DFT results

[HSE06@PBE] (11-20) Ca3SSe2 surface (P-6m2, #187), 4.1 Å film: electron affinity χ = 2.44 eV
[r2SCAN+D3(BJ)-ATM] MoNbSe4 (Cm, #8), 2D form, 1 layer: E_vac − EF = 5.64 eV
[HSE06] Sn2Pb3Se5 (C2/m, #12): computed bandgap energy = 0.35 eV
[r2SCAN] Na4O12I3Br (R3, #146) (remark: doubtful): electron effective mass m* = 2.15 m_e
[PET-OMat-S (machine-learned potential)] W3Mo2 (Fmmm), (010) surface, 4.4 Å film: γ_surf = 2.88 J/m2
[HSE06] marcasite FeS2 (Pnnm), (010) surface, 13.5 Å film (remark: doubtful): E_vac − E_VBM = 5.86 eV
[LDA] A15 AuTi3, Ag on the Au site (AgAu), 1 in 8 (remark: doubtful: it includes the strain energy of another functional's geometry): energy of substitution = 1.54 eV
[revPBE] NbTa2K3O9 (P4/mmm, #123), Cl on the O site (ClO) (site 2 of 4), 1 in 36: computed maximum bandgap in the neighbourhood of the Fermi energy = 1.676 eV, computed occupied-unoccupied gap = 0.000 eV
[PBE] (11-20) rhombohedral sodium niobate surface (R3c, #161), 5.4 Å film: E_vac − E_VBM = 5.59 eV
[HSE06@PBE] SnGe2SeTe2 (P3m1, #156): computed bandgap energy = 0.77 eV
[PET-OMAD-S (machine-learned potential)] GaBAl6N8 (Pm, #6): formation energy from the elements = -1.25 eV atom⁻¹
[PBE] HfTe2, Sb substituting for Te in a sheet, 1 in 24: computed occupied-unoccupied gap = 0.000 eV
[PET-MAD-S 1.6 (machine-learned potential)] Mg5Cd3S5Se3 (Cm, #8): volume per atom = 24.9 Å^3/atom
[PBE] chalcopyrite copper indium diselenide (I-42d, #122): compression modulus = 53 GPa; vs observed: bulk modulus = 72 GPa (X-ray diffraction in a diamond anvil cell)
[PBEsol] (100) Zn5SeTe4 surface (Imm2, #44), 8.5 Å film: electron affinity χ = 3.43 eV
[MACE-MPA-0 (machine-learned potential)] fcc technetium: volume per atom = 14.7 Å^3/atom; vs observed: Tc (P63/mmc): volume = 14.30 Å³/atom (diffraction)
[LDA] MgTiO3 (C2/m), (001) surface, 5.9 Å film (remark: doubtful: it includes the strain energy of another functional's geometry): γ_surf = 1.05 J/m2
[r2SCAN] carbon, substitutional B dopant (BC) in a sheet, under +2% of biaxial strain in its plane, 5.56% B (remark: doubtful): E_vac − EF = 5.44 eV
[LDA] Al2AsPO8 (I-4, #82): computed bandgap energy = 4.62 eV
[PBE] AlGaInN3 (Cm, #8): computed bandgap energy = 1.12 eV
[r2SCAN] ZnHg2CdTe4 (Pmm2, #25): computed maximum bandgap in the neighbourhood of the Fermi energy = 0.350 eV, computed occupied-unoccupied gap = 0.350 eV
[PBE] (001) CoRuSi2 surface (P2_1, #4), 9.1 Å film: net magnetic moment μ = 0.00 μB per atom
[r2SCAN] Ni4GeSi3 (R3, #146): density of states N(E) averaged over approximately EF ± 0.4 eV = 0.349 states/eV per atom
[PBEsol] WHfO4 (Cmmm, #65): Debye temperature ΘD from the average sound velocity = 417.3 K